Calculated properties

formula & space group & measured & method & enthalpy of formation [eV per atom] \\
\hline
Nb$_{2}$PdSe$_{6}$ & C2/m & - & r2SCAN & -0.8 \\
Fe$_{3}$GaSi$_{2}$ & P6/mmm & - & r2SCAN & -0.2 \\
HfZr3O8 & I-42m & - & r2SCAN & -3.7 \\
ZnGaAlO$_{4}$ & Imma & - & r2SCAN+rVV10 & -2.5 \\
Dy$_{3}$NiSi$_{2}$ & Pnma & - & r2SCAN & -0.8 \\
ZnBe$_{3}$Te$_{4}$ & I$\bar{4}$2m & - & r2SCAN+rVV10 & -0.5 \\
rhombohedral chromium(III) sulfide & R$\bar{3}$ & Cr2S3 (phase not stated): formation enthalpy = -432.3 kJ/mol (298.15 K) & r2SCAN & -1.0 \\
Ni$_{3}$Sb$_{2}$Te$_{2}$ & Cm & - & PBEsol & -0.3 \\
NiC$_{2}$O$_{4}$ (nickel oxalate) & P2$_{1}$/c & formation enthalpy = -855.1 kJ/mol, or -1.266 eV/atom (powder) & r2SCAN+U & -1.3 \\
La2IrO6 & P212121 & - & r2SCAN & -2.5 \\
ZnMoO$_{4}$ (zinc molybdate) & P2/c & ZnMoO4 (P-1): formation enthalpy = -1139.7 kJ/mol & r2SCAN & -2.0 \\
Cs$_{2}$MoS$_{4}$ (cesium tetrathiomolybdate) & Pnma & - & r2SCAN+rVV10 & -1.2 \\
InGeSe & R$\bar{3}$m & - & optB86b-vdW & -0.3 \\
Zr$_{2}$ZnN & Cmcm & - & r2SCAN & -1.1 \\
BaAl$_{4}$ & I4/mmm & formation enthalpy = -28 kcal/mol (298 K) & PBEsol & -0.2 \\
K2GeTeO6 & Imma & - & r2SCAN & -1.6 \\
BiInS3 & P21/m & - & r2SCAN+rVV10 & -0.5 \\
YZrCo$_{6}$B$_{4}$ & Pmmm & - & r2SCAN & -0.4 \\
ScPt2B & P6222 & - & r2SCAN & -1.0 \\
Ti4MoC5 & P63/mmc & - & r2SCAN & -0.8 \\
PbMgGa2N4 & I-42m & - & r2SCAN & -0.3 \\
(S$_{8}$)$_{3}$(AsI$_{3}$) & R3m & - & r2SCAN+rVV10 & 0.0 \\
MoZnAl$_{2}$ & I$\bar{4}$m2 & - & r2SCAN & -0.3 \\
BiSc$_{6}$Te$_{4}$ & Cmcm & - & r2SCAN & -1.1 \\